First-principles data

At the N12 level, monoclinic C8H18N4O6 in P21/c, no. 14 (at 1 GPa) shows a mean electron mass of 5.06 m_e.
At the rMS-RPBEl level, rhombohedral Ti3Co4Cu in R-3m, no. 166 shows an energy of formation of -0.33 eV/atom.
According to GAM, Hf8Zn in I4/mmm (at 1 GPa) has a density of states within about 0.2 eV of the Fermi level of 0.952 states/eV per atom.
As measured, unstrained In2O3 (bixbyite, Ia-3) has a band gap of 2.9 eV. According to HSEsol, orthorhombic In2O3 (indium oxide) in Cmc21, no. 36 (+3% biaxial strain in the (001) plane, other dimensions held) has a calculated smallest direct gap of 2.341 eV.
According to r2SCAN+rVV10, triclinic C4H8N10O8 in P-1, no. 2 (+1.6% biaxial strain in the (010) plane, other dimensions held) has a calculated band gap of 2.85 eV.
At the DFT-PBEsol level, rhombohedral Co5Pt2Pd in R3m, no. 160 (spins ferromagnetic) shows a density of states within about 0.4 eV of the Fermi level of 1.050 states/eV per atom, a spin polarisation near the Fermi level of -61.99 % and a largest spin moment on one atom of 1.873 μB.
At the hybrid DFT (HSE06) level, 2H-strontium nickelate shows a calculated smallest direct gap of 3.324 eV.
According to PET-OMat-S (machine-learned potential), orthorhombic K2LiAgBr2Cl2 in Pmm2, no. 25 has a bulk modulus of 18 GPa.
At the r2SCAN+D3(BJ) level, monoclinic TiTa2VS8 in P2/m, no. 10 shows a density of 5.202 g/cm³, a mean distance to the nearest neighbour of 2.424 Å, a lattice constant a of 5.860 Å, a lattice constant b of 3.371 Å, a lattice constant c of 11.59 Å and a β of the conventional cell of 90.09 °.
At the DFT (LDA) level, In7GaSb8 in P-4m2 (-1.6% uniaxial strain along [110]) shows a calculated band gap of 0.00 eV.
At the DFT-PBEsol level, orthorhombic HfTiCu in Cmmm, no. 65 shows a volume of 16.5 Å³/atom.
At the PET-OMat-S (machine-learned potential) level, trigonal TaVSi3C5 in P3m1, no. 156 shows a bulk modulus of 196 GPa.
Measurements on unstrained Ti2Sn (P63/mmc) find a volume of 17.81 Å³/atom (diffraction). At the N12 level, hexagonal Ti2Sn in P63/mmc, no. 194 (+1.2% biaxial strain in the (10-10) plane) shows a volume of 18.0 Å³/atom.
Experiment gives Cr3Si (Pm-3n) a shear modulus of 137 GPa, a Young's modulus of 342 GPa (single crystal, Voigt-Reuss mean of ultrasonic elastic constants) and a Poisson's ratio of 0.286. At the MACE-MPA-0 (machine-learned potential) level, cubic Cr3Si (trichromium silicide) in Fm-3m, no. 225 shows a shear modulus (Hill average) of 66.05 GPa, a Young's modulus (Hill average) of 179.4 GPa, an elastic constant C11 of 287.2 GPa, an elastic constant C12 of 172.2 GPa, an elastic constant C44 of 72.46 GPa and a Poisson's ratio (Hill average) of 0.358.
At the RPA@r2SCAN level, Au2Ga in Fm-3m shows an energy of formation of -0.05 eV/atom.
At the DFT-PBEsol level, Sr2RuAlO6 in Fm-3m (remark: not the ground state) shows an energy of formation of -2.45 eV/atom.
At the DFT-PBEsol level, Sr4SeTe3 in Cmmm (+2.4% uniaxial strain along [100]) (remark: doubtful) shows a mean electron mass of 0.34 m_e.
At the hybrid DFT (HSE06) level, hexagonal LiICl2 in P63/mmc, no. 194 (at 2 GPa) shows a calculated smallest direct gap of 1.774 eV, a hole mass (harmonic mean over directions) of 0.795 m_e and a median energy of the optical transitions of 9.107 eV.
At the DFT-PBEsol level, monoclinic ScOF in P21/c shows a mean electron mass of 2.39 m_e.
At the DFT (r2SCAN) level, orthorhombic Ba2AgAuIn in Pmmn, no. 59 shows an energy of formation of -0.56 eV/atom.
At the DFT-PBEsol level, tetragonal NaCu2VSe4 in P-42m, no. 111 (remark: doubtful) shows a hole mass (harmonic mean over directions) of 0.650 m_e.
According to vdW-DF3-opt1, TiGa2 in Cmmm has a density of states within about 0.2 eV of the Fermi level of 0.410 states/eV per atom.
At the DFT-PBEsol level, tetragonal FeGe2 (iron digermanide) in P4/mmm, no. 123 (spins alternating (001) planes) shows a volume of 14.1 Å³/atom.
According to DFT-PBEsol, rhombohedral Ti7Nb6 in R-3m, no. 166 has a density of states within about 0.4 eV of the Fermi level of 1.565 states/eV per atom.
According to BEEF-vdW, monoclinic NiAl2Se4 in C2/m, no. 12 (remark: not the ground state; doubtful) has a volume of 19.7 Å³/atom.
According to hybrid DFT (HSE06), tetragonal Sc5P4S in I4/mmm, no. 139 (at 9 GPa) has a volume of 17.1 Å³/atom.
At the CAM-B3LYP level, ε-oxygen in C2/m, no. 12 (at 6 GPa) shows a calculated band gap of 4.45 eV.
According to WC, Rh5RuAl6 in Cmmm has an energy of formation of -1.03 eV/atom.
According to DFT-PBEsol, Dy2BiO2 in I4/mmm (at 5 GPa) has a change in volume of -6.994 %.
According to DFT-PBEsol, tetragonal Zr2MoSi2 in P4/mbm, no. 127 (+5.4% shear strain between [110] and [001]) has a density of states within about 0.2 eV of the Fermi level of 0.365 states/eV per atom, an energy relative to the unstrained cell of 21.44 meV/atom and a shear stress of 7.534 GPa.
According to DFT-PBEsol, monoclinic CuFe3PtNi in Pm, no. 6 has a net moment of 1.46 μB/atom.
According to AM05, rhombohedral KHCl2 in R-3m, no. 166 has a shear modulus (Hill average) of 2.40 GPa, a Young's modulus (Hill average) of 6.66 GPa, an elastic constant C11 of 12.46 GPa, an elastic constant C12 of 7.28 GPa and an elastic constant C13 of 8.41 GPa.